DFT-PBE gives sodium niobium oxide (R3m) (+1.5% biaxial strain in the (0001) plane) a lattice constant a of 5.716 Å, a lattice constant c of 6.887 Å, a density of 4.189 g/cm³, a shortest distance from O to its first shell of neighbours of 1.894 Å, a longest distance from O to its first shell of neighbours of 2.144 Å and a strain normal to the (0001) plane of -1.168 %. In the lab, unstrained NaNbO3 (natroniobite) shows a density of 4.4 g/cm³ (natural mineral, specific gravity). DFT-PBEsol gives La3FeAl2O9 (Cmmm) a net magnetic moment of 0.08 μB per atom. DFT-PBE gives rutile germanium oxide (P4_2/mnm) a volume of 9.8 Å³ per atom. Experiment gives GeO2 (P42/mnm) a volume of 9.26 Å³/atom (diffraction). SevenNet-0 (machine-learned potential) gives Al5InN6 (P-3m1) (+3.6% shear strain between [1-100] and [0001]) an energy relative to the unstrained cell of 5.041 meV/atom and a shear stress of 4.944 GPa. DFT-PBEsol predicts that ZrPtGe (F-43m) has a lowest optical phonon at the zone centre (negative if imaginary) of 177.8 cm⁻¹, a mean electronic relative permittivity of 17.23, a long-wavelength refractive index (mean over directions) of 4.151 and a birefringence (extraordinary less ordinary index) of 0.000. PBE+D3(BJ) gives ReSSe (P63mc) a density of states within about 0.2 eV of the Fermi level of 0.724 states/eV per atom, a shear modulus (Hill average) of 35.69 GPa, a Young's modulus (Hill average) of 88.33 GPa, an elastic constant C11 of 148.6 GPa, an elastic constant C12 of 8.84 GPa and an elastic constant C13 of 35.72 GPa. PBE+U predicts that ilmenite-type nickel titanium oxide (+2.4% uniaxial strain along [1-100], other dimensions held) has a largest spin moment on one atom of 1.751 μB. In the lab, unstrained NiTiO3 (ilmenite, R-3) shows an ordered moment of 2.25 μB (for Ni). SevenNet-0 (machine-learned potential) gives GaAl5As6 (P3m1) a volume of 23.5 Å³ per atom. PET-OMAD-S (machine-learned potential) gives titania (Fd-3m) (-2.25% biaxial strain in the (110) plane) an energy relative to the unstrained cell of 6.816 meV/atom and a mean in-plane stress, positive in tension of -1.949 GPa. PBE+U gives BaZn3Mn4O12 (Im-3) a lattice constant a of 7.505 Å. PBE+D3(BJ) gives Bi2Sb2Se3Te3 (R3m) (-3% biaxial strain in the (0001) plane, other dimensions held) (remark: doubtful: the gap is so narrow that the bands may be inverted) a mean electron effective mass of 0.12 electron masses. DFT-PBE predicts that CrFeAlSb (P2_1) (-1% uniaxial strain along [001]) has a net magnetic moment of 0.99 μB per atom. LAK predicts that W2SSeTe2 (P3m1) has a calculated smallest direct gap of 0.257 eV. PBE+U gives Eu2PdIn8 (P4/mmm) a largest spin moment on one atom of 6.730 μB. DFT-PBEsol predicts that L12 Pd3Fe has a density of states within about 0.2 eV of the Fermi level of 0.880 states/eV per atom, a mean Fermi velocity of 3.032 10⁵ m/s, a spin polarisation near the Fermi level of -44.74 % and a largest spin moment on one atom of 3.200 μB. In experiments on it, the ordered moment is 2.86 μB (for Fe, ordered alloy, neutron diffraction). rSCAN predicts that ScAl2GaO6 (R3) (remark: doubtful: it includes the strain energy of another functional's geometry) has a formation energy of -3.10 eV per atom. PBE+D3(BJ) gives Al2B2N3As (R3m) a density of 3.927 g/cm³, a mean distance to the nearest neighbour of 1.744 Å, a lattice constant a of 2.754 Å, a lattice constant c of 37.19 Å and a mean distance from the As site to its first shell of neighbours of 2.178 Å. DFT-PBE gives Pr5Co3Al2 (I2_13) a lattice constant a of 9.768 Å. DFT-PBE predicts that RuNi3Si2 (P-3m1) has a density of states within about 0.2 eV of the Fermi level of 0.591 states/eV per atom. DFT-PBE predicts that W2TiVO8 (Immm) (+1.2% biaxial strain in the (001) plane) (remark: not the ground state) has a volume of 11.2 Å³ per atom. LAK predicts that MoTi3NbN5 (I4mm) (on the lattice of HfTi3NbN5) has a density of states within about 0.2 eV of the Fermi level of 0.521 states/eV per atom. PET-OMAD-S (machine-learned potential) gives Ga7AlP3As5 (Pm) (remark: without LO-TO splitting) a highest zone-center phonon frequency of 421 cm⁻¹. DFT-r2SCAN predicts that ZrTa3Si4 (Pm) (at 2 GPa) has a density of states within about 0.2 eV of the Fermi level of 0.467 states/eV per atom. MACE-MPA-0 (machine-learned potential) gives Sc3YB2N6 (Cm) (remark: without LO-TO splitting) a highest zone-center phonon frequency of 1713 cm⁻¹.